Computed values

| Formula | Space group | Theory | Result | experimental value |
|---|---|---|---|---|
| NpCl4 | I4_1/amd | r2SCAN+U | site-resolved magnetic moment (Np) 2.89 Bohr magnetons; site-resolved magnetic moment (Cl) -0.03 Bohr magnetons | - |
| Pt4Pd2Rh3 | C2/m | r2SCAN | site-resolved magnetic moment (Pd) 0.45 Bohr magnetons | - |
| Al2ScY4 | R-3m | r2SCAN | site-resolved magnetic moment (Sc) 0.47 Bohr magnetons; site-resolved magnetic moment (Al) -0.05 Bohr magnetons | - |
| Al9Fe3La | C2/m | r2SCAN | site-resolved magnetic moment (La) -0.06 Bohr magnetons | - |
| Fe2Eu2Ge2C | C2/m | r2SCAN | site-resolved magnetic moment (Eu) 6.61 Bohr magnetons | - |
| BiEuCs | P4/nmm | r2SCAN+rVV10 | site-resolved magnetic moment (Eu) 6.94 Bohr magnetons; site-resolved magnetic moment (Bi) -0.07 Bohr magnetons | - |
| MgPuI4 | P2/m | r2SCAN+rVV10 | site-resolved magnetic moment (Pu) 5.51 Bohr magnetons | - |
| AuMgY4 | F-43m | r2SCAN | site-resolved magnetic moment (Mg) 0.04 Bohr magnetons | - |
| FeMn3Te6 | R3 | r2SCAN | site-resolved magnetic moment (Fe) -3.49 Bohr magnetons | - |
| Rb3Ca2PuO6 | C2/m | r2SCAN+U | site-resolved magnetic moment (Pu) 2.82 Bohr magnetons | - |
| TcK2F6 | P4_2/mnm | r2SCAN | site-resolved magnetic moment (Tc) 1.74 Bohr magnetons | - |
| HfY2Si2 | P4/mbm | r2SCAN | site-resolved magnetic moment (Y) 0.11 Bohr magnetons; site-resolved magnetic moment (Hf) 0.43 Bohr magnetons | - |
| Cr2Te3 | P-31c | r2SCAN | site-resolved magnetic moment (Te) -0.21 Bohr magnetons | - |
| K4Pu3SbTe8 | R-3m | r2SCAN+rVV10 | site-resolved magnetic moment (Pu) 4.98 Bohr magnetons | - |
| CoYP | P6_3/mmc | r2SCAN | site-resolved magnetic moment (Co) 0.70 Bohr magnetons | - |
| Fe2Ga | Pnma | r2SCAN | site-resolved magnetic moment (Ga) -0.10 Bohr magnetons | - |
| SnIrLaH2 | P6_3/mmc | r2SCAN | site-resolved magnetic moment (Ir) 0.05 Bohr magnetons; site-resolved magnetic moment (Sn) 0.03 Bohr magnetons | - |
| PuTl2RbF6 | P2_1/c | r2SCAN | site-resolved magnetic moment (Pu) 4.37 Bohr magnetons | - |
| MgNiRh4In2 | P4/mmm | r2SCAN | site-resolved magnetic moment (Ni) 1.18 Bohr magnetons; site-resolved magnetic moment (Rh) 0.35 Bohr magnetons | - |
| CrCoCuO4 | P4_122 | r2SCAN+U | site-resolved magnetic moment (Cu) -0.94 Bohr magnetons; site-resolved magnetic moment (Co) 2.42 Bohr magnetons; site-resolved magnetic moment (Cr) 2.39 Bohr magnetons | - |
| Am4Al6O12Te | I-43m | r2SCAN | site-resolved magnetic moment (Am) 6.18 Bohr magnetons; site-resolved magnetic moment (Te) -0.05 Bohr magnetons | - |
| Rh4FeV4 | I4/mmm | r2SCAN | site-resolved magnetic moment (V) 0.79 Bohr magnetons; site-resolved magnetic moment (Fe) -2.58 Bohr magnetons; site-resolved magnetic moment (Rh) -0.07 Bohr magnetons | - |
| CrCuAsO6 | P4_2nm | r2SCAN+U | site-resolved magnetic moment (Cu) 1.01 Bohr magnetons; site-resolved magnetic moment (Cr) -1.70 Bohr magnetons | - |
| rock-salt NpSb | - | r2SCAN+rVV10 | site-resolved magnetic moment (Np) 3.78 Bohr magnetons; site-resolved magnetic moment (Sb) -0.12 Bohr magnetons | ordered moment 2.5 μB (for Np, by neutron diffraction, on a polycrystal) |